Calculated properties

| Formula | Symmetry | System | Functional | Result | experiment |
|---|---|---|---|---|---|
| iron(III) selenide (Fe<sub>2</sub>Se<sub>3</sub>) | C2/c | - | DFT (r2SCAN) | shear modulus 12 GPa; Young's modulus 30 GPa | - |
| BNiSb<sub>2</sub> | P-1 | - | r2SCAN+rVV10 | density 6.76 g/cm³; energy above competing phases 109 meV/atom; cohesive energy 4.25 eV/atom; states at Fermi level 0.32 per eV per atom | - |
| NiPd4 | P-3m1 | (01-12) surface | DFT (r2SCAN) | surface energy 1.61 J/m² | - |
| Ba<sub>2</sub>LuO<sub>5</sub> | P2<sub>1</sub>/c | - | hybrid DFT (HSE06) | magnetic moment 0.00 μB per atom | - |
| LiY₂O₂N | R3m, no. 160 | - | r2SCAN+rVV10 | formation energy -2.76 eV per atom | - |
| MnN<sub>4</sub>Th<sub>2</sub> | I4/mmm | - | DFT (r2SCAN) | volume 12.9 Å³ per atom | - |
| Cl<sub>2</sub>P<sub>5</sub>S<sub>32</sub>Sc<sub>3</sub>Si<sub>3</sub>Zr<sub>5</sub> | P1 | - | r2SCAN+rVV10 | shear modulus 11 GPa; Young's modulus 27 GPa | - |
| Ba2Ru | P-3m1 | - | optB86b-vdW | magnetic moment 0.00 μB per atom | - |
| Ca<sub>3</sub>N<sub>2</sub>Pm<sub>3</sub>SnTl | R-3m | - | PBEsol, harmonic | lowest optical phonon at Γ (negative if imaginary) by PBEsol -30 cm⁻¹; highest phonon at Γ without the LO shift by PBEsol 422 cm⁻¹; lowest phonon among the waves that double the cell (negative if imaginary) by PBEsol 18 cm⁻¹; most imaginary phonon (negative, or 0 if there is none) by PBEsol -30 cm⁻¹; top of the phonon spectrum by PBEsol 431 cm⁻¹ | - |
| Fe<sub>4</sub>Ni<sub>5</sub>Sn<sub>9</sub> | Cmmm | - | DFT (r2SCAN) | calculated band gap 0.00 eV | - |
| GdInO2 | Pmmn | - | DFT (r2SCAN) | largest atomic moment 6.85 μB; magnetisation 0.00 T; size of the spin polarisation at Fermi level 0.00 %; lead of parallel spins over the best other order -8 meV per magnetic atom | - |
| CaLiSi<sub>2</sub> | Pnma | - | r2SCAN+rVV10 | volume 20.0 Å³ per atom | volume = 20.26 Å³/atom (diffraction) |